First-principles data

We ran DFT-LDA on hexagonal magnesium diboride and found that its incompressibility is 161 GPa. Experimentally, MgB2 (P6/mmm) has a bulk modulus of 155 GPa (hexagonal MgB2 (AlB2 type), powder, 300 K, synchrotron x-ray diffraction in diamond anvil cell).
We ran revTPSS on monoclinic AgSbS (C2/m, no. 12) (at 1.5 GPa) and found that its volume is 22.2 Å³/atom.
When Cs2SeCl4Br2 (I4/mmm) (-1.5% biaxial strain in the (001) plane) is calculated with r²SCAN, the volume is 32.3 Å³/atom.
When triclinic ordered HfSe2I0.5Br1.5 (P1, no. 1) is calculated with BEEF-vdW, the formation energy per atom is -1.11 eV atom⁻¹.
When Cd3Zn3SeTe5 (P3m1) is calculated with r2SCAN0, the computed minimum direct energy gap is 2.115 eV.
We ran r²SCAN on AgSbSn (Pmc21) and found that its density of electronic states g(E) within roughly 0.4 eV on either side of the Fermi level is 0.384 states/eV per atom, its direction-averaged Drude plasma frequency is 6.486 eV and its product of resistivity and electron mean free path, averaged over directions is 12.86 10⁻¹⁶ Ω m².
When cubic BaRbSb (F-43m, no. 216) is calculated with GGA-PBEsol, the νH is 0.315, the vL (polycrystal) is 2.763 km/s, the transverse acoustic velocity vT in polycrystalline form is 1.436 km/s and the θD^el is 132.3 K.
When Ni3N (P6322) (-1.2% biaxial strain in the (10-10) plane) is calculated with r²SCAN, the volume is 9.5 Å³/atom.
We ran HSE on rocksalt zirconium(IV) carbide (+3% biaxial strain in the (110) plane) (remark: without LO-TO splitting) and found that its highest Γ-point phonon frequency is 409 cm-1. When unstrained ZrC (Fm-3m) is measured, the zone-centre TO phonon is 13 THz, or 434 cm⁻¹ (zone-centre optical mode, TO and LO not distinguished).
When monoclinic Pb2SnS2I2 (C2/m, no. 12) is calculated with PET-MAD-S 1.6 (machine-learned potential), the transverse acoustic velocity vT in polycrystalline form is 1.264 km/s and the θD^el is 128.8 K.
We ran GGA-PBEsol on hexagonal Al2Pd4YCa (P-6m2, no. 187) (remark: without LO-TO splitting) and found that its highest Γ-point phonon frequency is 296 cm-1.
We ran r2SCAN+D3(BJ)-ATM on Ba3SiSe4O (R3m) and found that its formation energy per atom is -2.06 eV atom⁻¹.
When tetragonal ordered InP0.4As0.6 (I-4m2, no. 119) is calculated with GFN1-xTB (tight binding), the lowest zone-centre optic mode frequency (negative when imaginary) is 13.00 cm-1.
We ran HISS on tetragonal HfZnSb (P4/nmm, no. 129) and found that its computed bandgap is 0.00 eV.
When trigonal TiSi4C5 (P3m1, no. 156) is calculated with TPSSh, the computed bandgap is 1.70 eV.
When tetragonal Li2BF5 (I41/amd, no. 141) is calculated with r²SCAN, the volume is 9.9 Å³/atom.